First-principles data

ordered AsSbSe₀.₅Te₂.₅ (Cm) / LDA / volume 28.5 Å^3/atom
SnPbO₂ (Cm) / SevenNet-l3i5 (machine-learned potential) (remark: doubtful: it includes the strain energy of another functional's geometry) / ΔHf -1.12 eV per atom
In₃PAs₂ (P3m1), uniaxial strain ε = +1% along [0001] / GFN1-xTB (tight binding) / wavenumber of the lowest-lying optical phonon at the Brillouin zone centre (negative if imaginary) 20.69 cm-1
ordered Mg₀.₅Cd₀.₂₅Zn₀.₂₅O (P4/mmm) / HSE03 / calculated band gap 1.56 eV
TaW (Cmme) / r²SCAN / lattice parameter a 3.227 angstrom / lattice parameter b 4.621 angstrom / lattice parameter c 9.069 angstrom / D_calc 17.92 g cm⁻³ / mean nearest-neighbor separation 2.741 angstrom / smallest first-neighbour distance of tantalum 2.781 angstrom
MgZr₂N₃Cl (P4/mmm) / optB86b-vdW (remark: doubtful) / average DOS within approximately ±0.2 eV of the Fermi level 0.125 states/eV per atom
SmOs3Pb2 (P6/mmm), at 3 GPa / MACE-MPA-0 (machine-learned potential) / volume 20.5 Å^3/atom
LiVTe3O12 (P2) / PBE+U / volume 12.6 Å^3/atom
W3Mo2 (Fmmm), -3.6% biaxial strain in the (100) plane / TPSS / average DOS within approximately ±0.2 eV of the Fermi level 0.524 states/eV per atom
Ba₃CoV₂O₉ (P3̄m1) / PBE+U / largest local magnetic moment (spin contribution) 2.710 Bohr magnetons
cesium peroxide (Immm), +1% biaxial strain parallel to (100) / HSE06@PBE / calculated Eg^dir 3.503 eV
cubic SrNbO₃, -2.4% biaxial strain parallel to (001) / AM05 (remark: doubtful: it includes the strain energy of another functional's geometry) / strain energy 3.232 meV per atom
3C-SiC (F-43m) / r²SCAN / lattice parameter a 4.355 angstrom / D_calc 3.224 g cm⁻³ / mean nearest-neighbor separation 1.886 angstrom / smallest first-neighbour distance of silicon 1.886 angstrom / longest Si bond length in the first coordination shell 1.886 angstrom [lab value: a = 4.36 Å (3C, 300 K), density 3.21 g/cm³ (β (3C), 293 K)]
beta-HgS (F-43m) / PET-OMat-S (machine-learned potential) / volume 27.0 Å^3/atom [lab value: volume 25.05 Å³/atom (diffraction)]
Nb₃VC₂N₂ (Cm), uniaxial strain ε = +1% along [001] / r²SCAN / average DOS within approximately ±0.2 eV of the Fermi level 0.532 states/eV per atom
In₂Al₅ (C2/m), -0.5% biaxial strain parallel to (100) / LDA / lattice parameter a 9.003 angstrom / lattice parameter b 2.950 angstrom / lattice parameter c 9.914 angstrom / D_calc 4.618 g cm⁻³ / mean nearest-neighbor separation 2.786 angstrom / smallest first-neighbour distance of aluminum 2.730 angstrom
ordered VW₀.₅Mo₀.₅S₄ (P6̄m2), +0.75% biaxial strain parallel to (0001) / LDA (remark: doubtful) / volume 16.5 Å^3/atom
half-Heusler TiPtSn, +3% biaxial strain parallel to (001) / HSE / calculated Eg^dir 1.933 eV
ScTaGa2 (Pmmm) / SCAN (remark: doubtful: it includes the strain energy of another functional's geometry) / ΔHf -0.40 eV per atom
CdSbS₂Br (C2/m), uniaxial strain ε = +1.5% along [100] / GGA-PBEsol / ε(0) 43.1
MgZnO2 (R-3m) / PET-MAD-S 1.6+D3(BJ) (machine-learned potential) / volume 9.4 Å^3/atom
ordered Mg₀.₅Cd₀.₅CuO₂ (Pm) / GGA-PBE (remark: doubtful: the cell isn't fully relaxed) / magnetic moment 0.00 μ_B/atom
TaMoS₄ (P6̄m2), +3% biaxial strain parallel to (0001), zero out-of-plane strain / PBE+D3(BJ) / average DOS within approximately ±0.2 eV of the Fermi level 0.408 states/eV per atom / strain energy 25.54 meV per atom / half-trace of the in-plane stress tensor (compression negative) 7.369 GPa
chalcopyrite cadmium germanium arsenide, +1.5% biaxial strain parallel to (001) / LDA / volume 24.6 Å^3/atom